* ZrAgCuSn in F-43m: DFT-HSE06 volume 18 Å³ per atom
* In4Al2PSb5 in P3m1, ε_biax = +3% in the (0001) plane: DFT-PBEsol strain energy 16.52 meV per atom, mean in-plane stress σ∥ (positive = tensile) 2.709 GPa
* LaZnSi in P63/mmc: DFT-PBEsol (remark: without LO-TO splitting) highest-frequency Γ mode without LO–TO splitting 332 cm⁻¹
* Pd3Au in Pmm2: optB88-vdW electronic density of states near the Fermi level (within about 0.2 eV) 1.763 states/eV per atom, energy per atom referenced to the Pm-3m structure 44.11 meV per atom
* Fe2Pt3Co in C2/m: r²SCAN+rVV10 electronic density of states near the Fermi level (within about 0.2 eV) 0.401 states/eV per atom, DOS spin polarization near EF -36.80 %, largest local magnetic moment (spin contribution) 3.394 Bohr magnetons
* Rb2NaLiSe2 in P-4m2: evGW@r²SCAN calculated direct band gap 4.680 eV
* SrCaCdAsP in Cmc21: DFT-PBEsol (remark: doubtful) orientationally averaged electronic relative permittivity εr,∞ 10.39, directionally averaged long-wavelength refractive index 3.224
* InAl3O6 in R-3: PET-MAD-S 1.6 (machine-learned potential) lowest zone-center optical phonon frequency (negative if imaginary) 130.1 cm⁻¹, average κL at 300 K 10.92 W/m·K, in-plane (⊥ c) lattice thermal conductivity at 300 K 12.03 W/m·K, phonon thermal conductivity along the c-axis at 300 K 8.708 W/m·K, average κL at 300 K (isotopically pure) 10.93 W/m·K
* ScZn2SbSO5 in P1: DFT-PBEsol volume 12 Å³ per atom
* HfSiO4 in I41/amd: DFT-PBEsol heat of formation -3.3 eV atom⁻¹; vs measured: formation enthalpy = -3.542 eV/atom (powder, 298 K, drop solution calorimetry)
* Hf2NbSb in P4/mmm: SCAN+rVV10 electronic density of states near the Fermi level (within about 0.2 eV) 0.619 states/eV per atom, mean Fermi velocity ⟨vF⟩ 4.414 10⁵ m/s
* C15 TaV2 in Fd-3m: DFT-HSE06 heat of formation -0.2 eV atom⁻¹
* Al8As5Sb3 in R3m: r²SCAN+D3(BJ)-ATM (remark: doubtful: it includes the strain energy of another functional's geometry) heat of formation -0.4 eV atom⁻¹
* TiNiAl2 in P4/mmm: RPA@r²SCAN heat of formation -0.5 eV atom⁻¹
* K2YTlI6 in R3: HISS calculated electronic band gap 4.3 eV
* BaCaZn2Sn2 in P-3m1: BEEF-vdW volume 29 Å³ per atom
* ZrNb2Si2C5 in P3m1: SevenNet-0 (machine-learned potential) (remark: doubtful: the cell is unstable against strain in DFT) bulk modulus K 200 GPa
* HfS2 in R-3m: rVV10 (remark: without LO-TO splitting) highest-frequency Γ mode without LO–TO splitting 321 cm⁻¹; vs measured: HfS2 (P-3m1): highest zone-centre phonon = 336 cm⁻¹ (single crystal, Raman scattering)
* Sc4GeO8 in C2/m: DFT-PBEsol heat of formation -3.1 eV atom⁻¹
* In5N2PAs2 in R3m: DFT-r2SCAN electronic density of states near the Fermi level (within about 0.2 eV) 0.103 states/eV per atom
* Sc2InGa2N5 in C2/m: PET-OMAD-S (machine-learned potential) heat of formation -0.8 eV atom⁻¹
* Mg2CdSc6Hg3 in Cmmm: PET-OMat-S (machine-learned potential) volume 22 Å³ per atom
* Cs2Ti2O5 in C2/m: DFT-HSE06 calculated electronic band gap 5.2 eV
* MnIrGa in I4mm: DFT-PBEsol (remark: not the ground state) volume 13 Å³ per atom
* MgAgCl3 in R-3, ε_biax = +1.5% in the (0001) plane: PBEsol+D3(BJ) (remark: doubtful: it relaxed to a cell whose proportions differ from the given one's by over 8%) calculated electronic band gap 3.2 eV
* Cs2AgBiBr6 double perovskite: HSEsol calculated electronic band gap 2.1 eV; vs measured: band gap = 1.79 eV (single crystal, 300 K, diffuse reflectance)
* Cs2AuCdI in P4/nmm: HSEsol+SOC electronic density of states near the Fermi level (within about 0.2 eV) 0.246 states/eV per atom
* CaFe2Al3 in P4/mmm, +3.38% shear deformation between [110] and [001]: rev-vdW-DF2 electronic density of states near the Fermi level (within about 0.2 eV) 0.932 states/eV per atom, DOS spin polarization near EF -55.71 %, largest local magnetic moment (spin contribution) 0.541 Bohr magnetons, strain energy 4.478 meV per atom, shear stress τ 2.816 GPa
* Mg2AgAu4 in I4/mmm: PET-OMat-S (machine-learned potential) shear modulus (VRH average) 23.95 GPa, modulus of elasticity (Hill average) 66.01 GPa, C11 125.3 GPa, C12 66.69 GPa, C13 81.31 GPa, C33 102.6 GPa
* CsKLi2Sn2S4 in Cm: PET-OMAD-S (machine-learned potential) heat of formation -1.0 eV atom⁻¹
* K3H2F in P-3m1: SevenNet-0 (machine-learned potential) volume 22 Å³ per atom
* YAg2Zn2 in I4/mmm, ε_biax = -1.2% in the (110) plane: DFT-HSE06 lowest zone-center optical phonon frequency (negative if imaginary) 93.35 cm⁻¹